{"compound": "GeSb2Te4", "space_group": "R3m", "system": "freestanding sheet, 2 layers", "method": "r2SCAN+rVV10", "mean distance to the nearest neighbour [Å]": 2.966, "height between the outermost atoms [Å]": 25.21, "mean spacing of the layers [Å]": 14.16}
{"compound": "Mo2Re(0 0 1) surface", "space_group": "Fmmm", "system": "13.2 Å film", "method": "DFT (PBE)", "calculated band gap [eV]": 0.00, "lab value": "bulk Mo2Re (phase not stated): band gap 0 eV (a metal, no gap)"}
{"compound": "AsIn2Sb", "space_group": "I-42d", "method": "DFT (PBEsol)", "calculated band gap [eV]": 0.00, "lab value": "InAs0.50Sb0.50 (alloy, zinc blende, F-43m): band gap 0.11 eV (film, 5 K, magneto-infrared transmission)"}
{"compound": "Re2Ta", "space_group": "I4/mmm", "method": "DFT (PBEsol)", "calculated band gap [eV]": 0.00}
{"compound": "zinc-blende AlP", "system": "neutral Al self-interstitial (Al_{i}), 54-atom cell, Al-rich", "method": "PBE+D3(BJ)", "remark": "doubtful: it includes the strain energy of another functional's geometry", "defect formation energy [eV]": 3.75}
{"compound": "S4SnZr", "space_group": "P2/m", "system": "freestanding sheet, 2 layers", "method": "hybrid DFT (HSE06)", "calculated smallest direct gap [eV]": 1.765}
{"compound": "C2TaW(0 1 0) surface", "space_group": "C2/m", "system": "6.2 Å film", "method": "DFT (PBEsol)", "calculated band gap [eV]": 0.00}
{"compound": "MoSi4W(1 0 1) surface", "space_group": "P4/mmm", "system": "11.9 Å film", "method": "PW91", "work function [eV]": 5.03}
{"compound": "Al2AsGa2PSb2", "space_group": "Pm", "method": "DFT (PBE)", "longitudinal speed of sound in a polycrystal [km/s]": 4.802, "transverse speed of sound in a polycrystal [km/s]": 2.760, "elastic Debye temperature [K]": 307.8}
{"compound": "GaInS2", "space_group": "R3m", "system": "freestanding sheet, 2 layers", "method": "LDA (VWN)", "calculated smallest direct gap [eV]": 1.315}
{"compound": "FeNi", "system": "film, in (001) orientation,, about 9 Å thick ({10-10} on the underlying hexagonal axes)", "method": "DFT (PBEsol)", "net moment [μB per atom]": 1.66}
{"compound": "hawleyite (CdS)", "system": "(1 1 0) surface, 6.2 Å film", "method": "DFT (PBE)", "ionization potential [eV]": 5.89, "lab value": "CdS (phase not stated): ionisation energy 6.7 eV (single crystal, (110) face, 1x1 surface)"}
{"compound": "KLaO6Ti2", "space_group": "I-42m", "method": "DFT (PBE)", "remark": "doubtful", "hole mass (harmonic mean over directions) [m_e]": 1.232}
{"compound": "MgSSe4Zn4", "space_group": "R3m", "method": "PET-OMat-S (machine-learned potential)", "lowest optical phonon at the zone centre (negative if imaginary) [cm⁻¹]": 34.91}
{"compound": "Cd3Te2Se", "space_group": "Cm", "method": "PBE+D3(BJ)", "volume [Å³ per atom]": 33.0}
{"compound": "K2PtCl6-type Cl6Rb2W", "method": "DFT (PBEsol)", "density of states within about 0.2 eV of the Fermi level [states/eV per atom]": 1.151}